Compound & Symmetry & System & Functional & Result & experimental value \\
\hline
AsSeCl & P2$_1$/m, No. 11 & - & LDA & lowest optical phonon frequency at Γ (imaginary shown as negative) 68.95 cm^-1 & - \\
alpha-Ga2O3 & R-3c & -3.6% biaxial strain in the (10-10) plane, other dimensions held & PBEsol & lowest optical phonon frequency at Γ (imaginary shown as negative) 171.3 cm^-1; direction-averaged optical dielectric constant 4.210; zero-frequency electronic refractive index (directional average) 2.052 & Ga2O3 (R-3c): refractive index = 2.01 (film, 269 nm, at 633 nm, spectroscopic ellipsometry); unstrained Ga2O3 (α, corundum, R-3c): electronic permittivity = 3.69 \\
TlCdInCl6 & P312 & on the lattice of TlHgInCl6 & PBEsol & lowest optical phonon frequency at Γ (imaginary shown as negative) 32.80 cm^-1 & - \\
BaCu$_2$O$_2$ & I4$_1$/amd, No. 141 & +4.5% shear strain between [100] and [001] & PET-OMat-S (machine-learned potential) & lowest optical phonon frequency at Γ (imaginary shown as negative) 50.53 cm^-1 & - \\